crystal, symmetry, case, expt., method, remark, result
Ba2O8Si2Zr, "P4bm, #100", -, -, PBE, doubtful, hole eff. mass (directional harmonic avg.) 3.136 mₑ
Be4CdSe5, "I-4m2, #119", -, -, PBEsol, -, ΔEf -0.71 eV per atom
In2Al2BAs5, Cm, "-3% biaxial strain in the (001) plane, other dimensions held", -, PBEsol, -, ΔE vs. the undeformed cell 22.16 meV per atom; average in-plane stress (tensile positive) -5.522 GPa
Hf3O8Zr, "P-4m2, #115", -, -, RPBE, -, calculated Eg 4.32 eV
WTe2 (tungsten telluride), -, "sheet, uniaxial ΔL/L0 = -1.6% along the in-plane direction orthogonal to a shortest lattice vector", -, PBEsol, -, CBM depth below vacuum 3.49 eV
TiNi2Ag, Fm-3m, -, -, MACE-MPA-0 (machine-learned potential), doubtful: the cell is unstable against strain in DFT, single-crystal elastic constant C11 129.2 GPa; single-crystal elastic constant C12 149.1 GPa; single-crystal elastic constant C44 66.35 GPa
Pb3SSe2, "I4/mmm, #139", -, -, PET-OMat-S (machine-learned potential), -, average volume per atom 29.1 Å³ per atom
Bi2GeS2Te2, "I-4m2, #119", -, -, MACE-MPA-0 (machine-learned potential), -, ΔEf -0.09 eV per atom
AlFeNi2, "P4/mmm, #123", under uniaxial strain of +3% in the [001] direction, -, PBE, -, average lateral strain -1.268 %
In2Ga2P3As, Pmm2, +1% uniaxial strain along [100], -, HSE06@PBE, -, calculated Eg (direct) 1.346 eV
Se10Ta3V, "Amm2, #38", -, -, AM05, -, average volume per atom 31.8 Å³ per atom
B2 CoAl, Pm-3m, at 10 GPa, -, revPBE, -, average volume per atom 11.2 Å³ per atom
vacancy-ordered double perovskite rubidium hexachlorostannate, "Fm-3m, #225", -, volume 28.94 Å³/atom (diffraction), SevenNet-0 (machine-learned potential), -, average volume per atom 31.8 Å³ per atom
BiCo2LiO4, "P4/nmm, #129", -, -, PBE+U, -, ΔEf -1.50 eV per atom
B20 ruthenium monosilicide, -, under biaxial strain of +3.6% in the (001) plane, -, PBEsol, -, ΔE vs. the undeformed cell 29.89 meV per atom; average in-plane stress (tensile positive) 9.855 GPa
Se4WZr, "P-6m2, #187", -, -, GFN1-xTB (tight binding), -, average DOS within approximately ±0.2 eV of the Fermi level 0.223 states/eV per atom; isotropic shear modulus μ (Hill approximation) 19.99 GPa; VRH Young's modulus 52.90 GPa; single-crystal elastic constant C11 128.5 GPa; single-crystal elastic constant C12 44.71 GPa; single-crystal elastic constant C13 15.44 GPa
ClO8Pb2Se2V, "P2_1, #4", sheared by +2.25% between the [010] and [100] axes, -, r2SCAN, doubtful, electron effective mass m* 1.91 mₑ
MgO2Sn, "P2_1/m, #11", -, -, PBE+D3(BJ), -, ΔEf -1.91 eV per atom
L10 CoNi, "P4/mmm, #123", -, -, PBEsol, -, average volume per atom 10.4 Å³ per atom
CP4Zr4, "I4/mmm, #139", at the lattice parameters of Zr4CAs4, -, HSE06+D3(BJ), "doubtful: the step to a band edge, which was taken from another method's bands, may not hold here", calculated Eg 0.00 eV
zinc-blende aluminium phosphide, -, -, "band gap 2.49 eV (300 K, indirect)", HSE06, -, calculated Eg 2.40 eV
CGeNbSn, "P3m1, #156", -, -, r2SCAN, -, average volume per atom 18.6 Å³ per atom
H6PtRb2, "Fm-3m, #225", at the lattice parameters of Cs2PtH6, -, HSE06@PBE, -, calculated Eg 5.09 eV
N2SnTi, "R-3m, #166", -, -, PBE, -, average DOS within approximately ±0.2 eV of the Fermi level 0.172 states/eV per atom; average electron speed at the Fermi level 2.955 10⁵ m/s
Si4TaTi2V, "Pmm2, #25", -, -, revTPSS, -, calculated Eg 0.00 eV
BiSbTe3, R3m, at 4 GPa, -, r2SCAN, "doubtful: the k-mesh, or the interpolation on it, may be too coarse", average DOS within approximately ±0.2 eV of the Fermi level 0.369 states/eV per atom
AlIn3N4, "Cm, #8", -, -, PW91, doubtful: it includes the strain energy of another functional's geometry, ΔEf -0.23 eV per atom
NSc3Te3, "P-62m, #189", -, -, LDA, -, average DOS within approximately ±0.2 eV of the Fermi level 0.120 states/eV per atom
Li2InN, Cmcm, -, -, PET-MAD-S 1.6 (machine-learned potential), doubtful: it relaxed to a cell whose proportions differ from the given one's by over 8%, isotropic shear modulus μ (Hill approximation) 25.29 GPa; VRH Young's modulus 67.02 GPa
SrHfNi4Si4, C2/m, -, -, MACE-MPA-0 (machine-learned potential), -, B0 121 GPa
paraelectric LN, -, at 9 GPa, LiNbO3 (R-3c) at ambient pressure: volume 10.29 Å³/atom (diffraction), PET-OMAD-S (machine-learned potential), -, average volume per atom 10.0 Å³ per atom
HfZr, Pm-3m, -, -, PBE, -, average DOS within approximately ±0.2 eV of the Fermi level 1.837 states/eV per atom; average electron speed at the Fermi level 3.732 10⁵ m/s; relative total energy (P-6m2 phase taken as zero) 134.4 meV per atom